{"formula": "hexagonal germanium dioxide", "xc": "DFT (r2SCAN)", "volume [Å3/atom]": 13.6, "expt.": "volume = 13.53 Å³/atom (diffraction)"}
{"formula": "ZrSi2S6", "sg": "P21/c", "xc": "r²SCAN+rVV10", "volumetric mass density [g/cm3]": 2.69, "energy above the convex hull of competing phases [meV per atom]": 16, "cohesive energy Ec [eV atom⁻¹]": 4.87}
{"formula": "Mn7Sn", "sg": "Amm2, #38", "xc": "DFT (r2SCAN)", "volume [Å3/atom]": 15.9}
{"formula": "Ag2OF", "sg": "P-3m1, #164", "xc": "DFT (r2SCAN)", "enthalpy of formation [eV atom⁻¹]": -0.62}
{"formula": "Ni2SbP", "sg": "P-3m1", "xc": "r²SCAN+rVV10", "volumetric mass density [g/cm3]": 7.24, "energy above the convex hull of competing phases [meV per atom]": 96, "cohesive energy Ec [eV atom⁻¹]": 4.35, "electronic DOS g(EF) [per eV per atom]": 0.41}
{"formula": "Fe4N", "sg": "I4/mmm", "xc": "DFT-PBEsol", "net spin moment [μB/atom]": 1.58, "expt.": "Fe4N (γ', Pm-3m): saturation moment per atom = 1.76 μB (low temperature)"}
{"formula": "NiW2O6", "sg": "Pbcn, #60", "xc": "r²SCAN+U", "theoretical direct band gap [eV]": 1.34}
{"formula": "Cs2KAs", "sg": "F-43m", "xc": "DFT (r2SCAN)", "net spin moment [μB/atom]": 0.00}
{"formula": "Li2Zn6FeGaO8(CO3)2", "sg": "Pc, #7", "xc": "r²SCAN+U", "enthalpy of formation [eV atom⁻¹]": -1.80}
{"formula": "Ba2CaY2C3", "sg": "P2_1/m, #11", "xc": "DFT (r2SCAN)", "volume [Å3/atom]": 30.7}
{"formula": "Sc6Ir2B", "sg": "P4/mmm, #123", "xc": "DFT (r2SCAN)", "volumetric mass density [g/cm3]": 6.42, "energy above the convex hull of competing phases [meV per atom]": 226, "cohesive energy Ec [eV atom⁻¹]": 5.50, "electronic DOS g(EF) [per eV per atom]": 0.57}
{"formula": "CaCdSe2", "sg": "P6_3/mmc, #194", "xc": "DFT (r2SCAN)", "net spin moment [μB/atom]": 0.00}
{"formula": "Mn2Zn3Sb4", "sg": "P3m1, #156", "xc": "r²SCAN+rVV10", "enthalpy of formation [eV atom⁻¹]": -0.04}
{"formula": "Co3Rh", "sg": "Fm-3m", "xc": "DFT (r2SCAN)", "volumetric mass density [g/cm3]": 9.65, "energy above the convex hull of competing phases [meV per atom]": 41, "cohesive energy Ec [eV atom⁻¹]": 4.88, "electronic DOS g(EF) [per eV per atom]": 0.95}
{"formula": "HfMnNiZn2Ge4", "sg": "P-4m2, #115", "xc": "DFT (r2SCAN)", "maximum on-site magnetic moment [μ_B]": 3.29, "magnetization [T]": 0.13, "abs((N_↑ − N_↓)/(N_↑ + N_↓)) at EF [%]": 13, "energy advantage of parallel spin alignment over the best alternative arrangement [meV per magnetic atom]": -49}
{"formula": "cubic BaZrO3", "sg": "Pm-3m", "xc": "DFT (r2SCAN)", "net spin moment [μB/atom]": 0.00}
{"formula": "BaLa3Y2ScHfO12", "sg": "P21", "xc": "DFT (r2SCAN)", "bulk modulus B0 [GPa]": 153}
{"formula": "LiCuMg3Ni3O8", "sg": "R-3m, #166", "xc": "r²SCAN+U", "volume [Å3/atom]": 9.1}
{"formula": "NiV2O6", "sg": "P21/c", "xc": "r²SCAN+U", "remark": "the magnetic order is undecided", "maximum on-site magnetic moment [μ_B]": 1.67, "magnetization [T]": 0.25, "energy advantage of parallel spin alignment over the best alternative arrangement [meV per magnetic atom]": 0.0}
{"formula": "Ag2BiGeO5", "sg": "Cc, #9", "xc": "r²SCAN+rVV10", "maximum on-site magnetic moment [μ_B]": 0.36, "magnetization [T]": 0.00, "energy advantage of parallel spin alignment over the best alternative arrangement [meV per magnetic atom]": -25}
{"formula": "CdZn2TeSe2", "sg": "Cc", "xc": "r²SCAN+rVV10", "enthalpy of formation [eV atom⁻¹]": -0.68}
{"formula": "orthorhombic Sb2Se3", "sg": "Pnma", "xc": "r²SCAN+rVV10", "theoretical direct band gap [eV]": 1.14, "expt.": "smallest direct gap = 1.17 eV (orthorhombic, 298 K)"}
{"formula": "TaCO4", "sg": "I4_1/a, #88", "xc": "r²SCAN+rVV10", "net spin moment [μB/atom]": 0.00}
{"formula": "yttrium arsenate", "sg": "Cmcm, #63", "xc": "DFT (r2SCAN)", "net spin moment [μB/atom]": 0.00}
{"formula": "Al2TaO5", "sg": "P2_1/c, #14", "case": "spin-unpolarized", "xc": "DFT (r2SCAN)", "enthalpy of formation [eV atom⁻¹]": -2.97}
{"formula": "K4FeTe3", "sg": "P2_13, #198", "xc": "PET-OMat, harmonic, on a structure that the potential relaxed and DFT didn't", "MLIP-predicted lowest ω_opt(Γ) (< 0 if imaginary) [cm^-1]": 17, "ML-potential frequency of the top Gamma-point phonon excluding the LO shift [cm^-1]": 229, "phonon ω_min over cell-doubling q (ML potential, < 0 if imaginary) [cm^-1]": -4, "phonon ω_max (MLIP) [cm^-1]": 233}
{"formula": "CaBi2SnO8", "sg": "P2, #3", "xc": "DFT (r2SCAN)", "enthalpy of formation [eV atom⁻¹]": -1.54}
{"formula": "MoP2S2", "sg": "P-3m1, #164", "xc": "r²SCAN+rVV10", "net spin moment [μB/atom]": 0.00}
{"formula": "FeNi2Zn", "sg": "Fm-3m, #225", "xc": "DFT (r2SCAN)", "net spin moment [μB/atom]": 1.06}
{"formula": "cadmium germanium phosphide chalcopyrite", "xc": "DFT (r2SCAN)", "enthalpy of formation [eV atom⁻¹]": -0.17, "expt.": "formation enthalpy = -97.2 kJ/mol"}
{"formula": "boron oxide", "sg": "Pbcn, #60", "xc": "GW (G0W0@r²SCAN)", "theoretical energy band gap [eV]": 12.05, "expt.": "B2O3 (phase not stated): band gap = 9.0 eV"}
{"formula": "CrAgAl2", "sg": "P4/mmm, #123", "xc": "DFT (r2SCAN)", "maximum on-site magnetic moment [μ_B]": 3.02, "magnetization [T]": 0.00, "abs((N_↑ − N_↓)/(N_↑ + N_↓)) at EF [%]": 0.00, "energy advantage of parallel spin alignment over the best alternative arrangement [meV per magnetic atom]": -122}